Calculated properties

With BEEF-vdW, we obtain for Ag2ZnIn (space group Cmmm) a volume of 19.5 A^3/atom.
Calculations on orthorhombic TiMoSi$_2$ (titanium molybdenum silicide) (space group Pmn2$_1$, orthorhombic) with r2SCAN (remark: doubtful: the average over energy may be far from the value at the Fermi level itself, and can even change the other way) yield a density of electronic states g(E) within roughly 0.2 eV on either side of the Fermi level of 0.443 states/eV per atom.
With PBEsol, we obtain for cubic Ag$_3$Ga intermetallic (space group Pm$\bar{3}$m, cubic) (remark: without LO-TO splitting) a highest Γ-point phonon frequency of 171 cm^-1.
With MACE-MPA-0 (machine-learned potential), we obtain for rhombohedral BaZn$_2$Si (barium zinc silicide) (space group R$\bar{3}$m, rhombohedral) a volume of 24.7 A^3/atom.
With PBEsol, we obtain for orthorhombic Sr$_2$CuPdCl$_8$ (strontium copper palladium chloride) (space group Fmmm, orthorhombic) (remark: not the ground state; doubtful: two programs disagree under PBEsol) a magnetization M of 0.08 μB per atom.
With r2SCAN, we obtain for Al2CO (space group P-4m2) a frequency of the lowest Γ-point optical mode (negative values denote imaginary frequencies) of 310.2 cm^-1, a κ$_l$,avg (300 K) of 52.83 W m⁻¹ K⁻¹, an in-plane (⊥ c) lattice thermal conductivity at 300 K of 60.05 W m⁻¹ K⁻¹, a c-axis lattice thermal conductivity at 300 K of 38.39 W m⁻¹ K⁻¹ and a direction-averaged lattice contribution to the thermal conductivity at 300 K with every element isotopically pure of 52.95 W m⁻¹ K⁻¹.
With r2SCAN, we obtain for rhombohedral ordered Cd$_{0.2}$Zn$_{0.8}$Te (space group R3m, rhombohedral) a frequency of the lowest Γ-point optical mode (negative values denote imaginary frequencies) of 26.23 cm^-1.
Calculations on cubic ordered Mg$_{0.75}$Hg$_{0.25}$S (space group P$\bar{4}$3m, cubic) with PBEsol+D3(BJ) yield a CBM effective mass of 0.20 m_e.
With HSE06, we obtain for monoclinic Cs$_4$H$_4$S$_2$TeSe (space group Cm, monoclinic) an avg. NN distance (Se) of 1.469 Å and an avg. NN distance (Te) of 1.662 Å.
Calculations on PbZrF6 (space group Fm-3m) with DD-RSH-CAM yield a computed minimum direct band gap of 9.928 eV.
Calculations on tetragonal ZrAuGe$_2$ (zirconium gold germanide) (space group P4/nmm, tetragonal) with MACE-MPA-0 (machine-learned potential) yield a bulk modulus B$_0$ of 133 GPa.
With rigid-ion Morse (force field), we obtain for orthorhombic strontium orthostannate (space group Cmce, orthorhombic) (remark: without LO-TO splitting) a highest Γ-point phonon frequency of 870 cm^-1.
With vdW-DF-C09, we obtain for orthorhombic PbHgS$_2$ (lead mercury sulfide) (space group Amm2, orthorhombic) a bulk modulus B$_0$ of 59 GPa.
Calculations on cubic LaNiBi intermetallic (space group F$\bar{4}$3m, cubic) with HSE06 yield a frequency of the lowest Γ-point optical mode (negative values denote imaginary frequencies) of 115.2 cm^-1.
Calculations on tetragonal Cs$_2$MoOI$_5$ (space group I4mm, tetragonal) with HSE06 (remark: not the ground state) yield a computed bandgap of 1.64 eV.
With r²SCAN+SOC, we obtain for cubic CoPd$_3$ intermetallic (space group Pm$\bar{3}$m, cubic) a density of electronic states g(E) within roughly 0.2 eV on either side of the Fermi level of 1.486 states/eV per atom, a highest spin moment of any atom of 2.256 μB and a largest orbital moment magnitude on any atom of 0.161 μB. Experimentally, CoPd3 (alloy, Fm-3m) has an ordered moment of 2 μB (for Co, neutron diffuse scattering).
With PET-OMat-S (machine-learned potential), we obtain for monoclinic Y$_2$Co$_2$RhGe (yttrium cobalt rhodium germanide) (space group C2/m, monoclinic) (remark: without LO-TO splitting) a highest Γ-point phonon frequency of 271 cm^-1.
Calculations on CdPdAu6 (space group I4/mmm) with MS0 yield a volume of 16.8 A^3/atom.
With LDA, we obtain for hexagonal Sr$_2$ZnAgP$_2$ (strontium zinc silver phosphide) (space group P$\bar{6}$m2, hexagonal) a density of electronic states g(E) within roughly 0.2 eV on either side of the Fermi level of 0.567 states/eV per atom.
Calculations on trigonal Ru$_5$IrNi$_3$ intermetallic (space group P31m, trigonal) with PBEsol (remark: doubtful: two programs disagree under PBEsol) yield a density of electronic states g(E) within roughly 0.2 eV on either side of the Fermi level of 1.399 states/eV per atom.
With r²SCAN+SOC, we obtain for LaInZnSn (space group Pmmm) a formation energy of -0.47 eV/atom.
Calculations on trigonal NbSn$_3$S$_2$Se$_6$ (space group P3m1, trigonal) (on the lattice of NbMo3S2Se6) with r²SCAN+D3(BJ) yield a frequency of the lowest Γ-point optical mode (negative values denote imaginary frequencies) of 10.53 cm^-1.
With PBEsol, we obtain for cubic Ti$_4$BN$_3$ (space group Pm$\bar{3}$m, cubic) a volume of 9.7 A^3/atom.
Calculations on Ba2ZrNbO6 (space group Fm-3m) with SevenNet-0 (machine-learned potential) (remark: without LO-TO splitting) yield a highest Γ-point phonon frequency of 653 cm^-1.
With MACE-MPA-0 (machine-learned potential), we obtain for orthorhombic V$_5$Pt intermetallic (space group Cmmm, orthorhombic) a frequency of the lowest Γ-point optical mode (negative values denote imaginary frequencies) of 110.2 cm^-1.
Calculations on hexagonal In$_2$CN$_2$O$_2$ (space group P6$_3$/mmc, hexagonal) with WC (remark: doubtful) yield an orientationally averaged effective hole mass (harmonic average) of 1.423 m_e.
Calculations on trigonal VZr$_2$Se$_6$ (vanadium zirconium selenide) (space group P$\bar{3}$1m, trigonal) with BEEF-vdW yield a formation energy of -1.06 eV/atom.
With SCAN+rVV10, we obtain for orthorhombic CaBiN (calcium bismuth nitride) (space group Pmmn, orthorhombic) a volume of 21.3 A^3/atom.
Calculations on Ta2Ge (space group I4/mmm) with SOGGA yield a frequency of the lowest Γ-point optical mode (negative values denote imaginary frequencies) of 166.7 cm^-1.
Calculations on trigonal La$_3$Ag$_2$Al intermetallic (space group P$\bar{3}$m1, trigonal) with RPA@r²SCAN yield a formation energy of -0.26 eV/atom.
With AM05, we obtain for hexagonal AlIn$_2$As$_3$ (aluminum indium arsenide) (space group P6$_3$22, hexagonal) a volume of 21.8 A^3/atom.
Calculations on hexagonal KLuO$_2$ (potassium lutetium oxide) (space group P6$_3$/mmc, hexagonal) (+2.25% shear strain between [1-100] and [11-20]) with PBEsol yield a frequency of the lowest Γ-point optical mode (negative values denote imaginary frequencies) of 41.16 cm^-1.